First-principles data

Mo3PdSe8 (R-3) by r²SCAN → lattice parameter a 8.842 Å, c 10.73 Å, theoretical density 7.032 g/cc, nearest-neighbor distance averaged over all atoms 2.564 Å
cubic NaAuTe (F-43m) by AM05 → softest optical mode frequency at q = 0 (negative if unstable) 56.79 cm⁻¹
monoclinic ordered TaZr<sub>0.75</sub>Ti<sub>0.25</sub>Si (C2/m) by PET-OMat-S (machine-learned potential) → atomic volume 17 Å³/atom
hexagonal Cu<sub>6</sub>InSb (P-6m2) by r²SCAN → density of states N(E) averaged over approximately E<sub>F</sub> ± 0.2 eV 0.291 states/eV per atom
monoclinic LiAg<sub>2</sub>Al<sub>3</sub>O<sub>6</sub> (C2/m) by MACE-MPA-0 (machine-learned potential) → K<sub>0</sub> 143 GPa
tetragonal YFe<sub>2</sub>SiGe (I4mm) by r²SCAN (remark: doubtful: it relaxed to a cell whose proportions differ from the given one's by over 8%) → net magnetization 1.0 μB/atom
orthorhombic Sc<sub>2</sub>InN<sub>3</sub> (Immm), ε_[100] = +2%, uniaxial by r²SCANh → calculated minimum direct energy gap 2.760 eV
YMg3 (P63/mmc), on the lattice of YAl3 by PBEsol → ρ<sub>ph</sub>(300 K) in the ab plane 47.73 μΩ cm, phonon-limited resistivity along the c axis at 300 K 30.44 μΩ cm, electron-phonon coupling constant λ 0.354, electronic MFP λ<sub>e</sub> (T = 300 K) 4.593 nm
orthorhombic Sn<sub>2</sub>Ge<sub>4</sub>SiC (Fmm2) by HSE03 → density of states N(E) averaged over approximately E<sub>F</sub> ± 0.2 eV 0.015 states/eV per atom
NiAs-type BaO (P63/mmc), -2% biaxial strain in the (10-10) plane by HSE06 → calculated E<sub>gap</sub> 3.7 eV [expt.: unstrained BaO (rocksalt, Fm-3m): band gap = 4.0 eV]
trigonal SrGa<sub>2</sub>Ge<sub>2</sub> (P-3m1) by WC → softest optical mode frequency at q = 0 (negative if unstable) 33.62 cm⁻¹
monoclinic NaLiCdO<sub>2</sub> (C2/m), ε<sub>biax</sub> = +2.25% in the (001) plane by r²SCAN+D3(BJ) → atomic volume 13 Å³/atom
trigonal GeSb<sub>4</sub>Se<sub>7</sub> (P-3m1), under +1.5% shear between [1-100] and [0001] by rVV10 (remark: without LO-TO splitting) → highest phonon wavenumber at q = 0 (without LO–TO splitting) 194 cm⁻¹
rhombohedral La<sub>2</sub>CoGa (R3m) by PET-OMat-S (machine-learned potential) → heat of formation -0.3 eV atom⁻¹
delafossite YCuO2 (R-3m), +1.5% shear strain between [11-20] and [1-100] by HSEsol → calculated minimum direct energy gap 3.998 eV
tetragonal HfLi (P4/nmm) by AM05 (remark: doubtful) → ⟨v<sub>F</sub>⟩ 3.582 10⁵ m/s
hexagonal InGaAlP<sub>3</sub> (P6<sub>3</sub>mc) by HSE12 → calculated minimum direct energy gap 2.165 eV
monoclinic Cu<sub>2</sub>NiSiS<sub>3</sub>Te (Cm) by PBEsol+SOC → net magnetization 0.2 μB/atom
triclinic CuAgIn<sub>2</sub>S<sub>2</sub>Se<sub>2</sub> (P1) by PET-OMAD-S (machine-learned potential) → aggregate shear-wave velocity V<sub>S</sub> 1.780 km/s, Debye temperature from elastic wave velocities 207.5 K
Tl2ZrF6 (P-3m1), at 7.5 GPa by LDA (VWN) → calculated minimum direct energy gap 4.724 eV
monoclinic ordered RhAsTe<sub>0.75</sub>S<sub>0.25</sub> (Cm) by r²SCAN → theoretical density 7.908 g/cc, nearest-neighbor distance averaged over all atoms 2.491 Å, lattice parameter a 10.03 Å, cell parameter along the b axis 7.693 Å, c 7.860 Å, ∠(a, c) of the conventional cell 128.8 deg
hexagonal NaGeAs (P6<sub>3</sub>mc) by PBEsol → heat of formation -0.3 eV atom⁻¹
monoclinic Ge<sub>6</sub>S<sub>2</sub>SeTe<sub>3</sub> (C2/m) by PET-MAD-S 1.6 (machine-learned potential) → softest optical mode frequency at q = 0 (negative if unstable) -134.4 cm⁻¹
trigonal LaYCN<sub>2</sub>O<sub>2</sub> (P3m1), at a pressure of 5 GPa by HISS+SOC → atomic volume 15 Å³/atom
tetragonal YAu<sub>3</sub>P (P4mm) by WC → density of states N(E) averaged over approximately E<sub>F</sub> ± 0.2 eV 0.351 states/eV per atom
HfNH (F-43m) by PBEsol → atomic volume 10 Å³/atom
cubic BN (F-43m), ε_[001] = +2.4%, uniaxial by PET-OMAD-S (machine-learned potential) → atomic volume 6 Å³/atom [expt.: unstrained BN (F-43m): volume = 5.91 Å³/atom (diffraction)]
orthorhombic PbGe<sub>2</sub>Si<sub>2</sub> (Imm2) by PBEsol → density of states N(E) averaged over approximately E<sub>F</sub> ± 0.2 eV 0.089 states/eV per atom, shear modulus (VRH average) 34.52 GPa, modulus of elasticity (Hill average) 87.25 GPa, Poisson's ratio (Voigt–Reuss–Hill average) 0.264, speed of sound (longitudinal, polycrystalline) 4.417 km/s, aggregate shear-wave velocity V<sub>S</sub> 2.502 km/s
tetragonal Zr<sub>3</sub>Sc<sub>3</sub>Ru<sub>2</sub>Pd<sub>4</sub> (I4/mmm), ε<sub>biax</sub> = +1.6% in the (110) plane by HSE06 → density of states N(E) averaged over approximately E<sub>F</sub> ± 0.4 eV 0.495 states/eV per atom, average in-plane stress (σ<sub>xx</sub> + σ<sub>yy</sub>)/2 (tensile > 0) 4.104 GPa
211 MAX phase Zr<sub>2</sub>AlC by PBEsol → softest optical mode frequency at q = 0 (negative if unstable) 67.90 cm⁻¹
tetragonal ZrSc<sub>5</sub>Ru<sub>2</sub>Pt<sub>4</sub> (I4/mmm) by r²SCAN+D3(BJ)+SOC → density of states N(E) averaged over approximately E<sub>F</sub> ± 0.4 eV 0.475 states/eV per atom, mixing energy relative to Sc<sub>3</sub>RuPt<sub>2</sub> and Zr<sub>3</sub>RuPt<sub>2</sub> in the P4/mmm structure 18.06 meV per atom
wolframite-type ScNbO<sub>4</sub> by HISS → calculated minimum direct energy gap 6.129 eV [expt.: band gap = 4.8 eV (monoclinic wolframite-type, powder, UV-vis diffuse reflectance)]